First-principles data

As measured, LuCo3 (R-3m) has a = 4.955, c = 24.101 Å (PuNi3 type, X-ray diffraction). Within PBE0, the Lu-Co compound LuCo3 in #166 is found to have a lattice parameter along the a axis of 5.122 Å and a c-axis lattice parameter of 23.801 Å.
Within revPBE+D3, titanium(III) oxychloride in #59 is found to have a Ti spin magnetic moment m_s of 0.00 μB.
When BaSe (Fm-3m) is measured, the static permittivity is 10.7. Within r²SCAN0, rock-salt barium selenide in #225 is found to have a static dielectric constant κ of 11.4.
zirconium silicon sulfide in #129 was studied in MS2, where its orientation-averaged shear modulus G equals 98.1 GPa, its E_iso equals 238 GPa, its Poisson's ratio of a randomly oriented polycrystal equals 0.212, its c11 equals 272 GPa, its c12 equals 74.2 GPa and its c13 equals 81.2 GPa.